Simulation summary

Crystal & Symmetry & System & Functional & Computed E_g^dir [eV] & experimental value \\
\hline
WMoO6 & P4/n, No. 85 & -2.25% [100] uniaxial strain & DFT (PBEsol) & 0.825 & - \\
K2PdC2 & P-3m1, No. 164 & at the lattice parameters of Rb2PdC2 & HSE06@PBE & 2.208 & unstrained K2PdC2 (P-3m1): smallest direct gap 2.55 eV (powder, diffuse reflectance) \\
GaAs & - & - & DFT-LDA & 0.430 & band gap 1.42 eV (sphalerite, 298 K) \\
GeSi2N4 & Pm, No. 6 & - & HSE06@PBE & 5.170 & - \\
h-BN & P63/mmc, No. 194 & +2.4% [11-20] uniaxial strain & rev-vdW-DF2 & 3.441 & BN (hexagonal layered, P63/mmc): smallest direct gap 6.36 eV (film, 300 K, photocurrent excitation spectroscopy) \\
SbY3O6 & R3, No. 146 & - & HSE06@PBE & 4.118 & - \\
In2ScAlN4 & Pm & - & DFT (PBE) & 1.157 & - \\
Mg4HfTiO8 & P2221, No. 17 & - & HSE06 hybrid DFT & 5.315 & - \\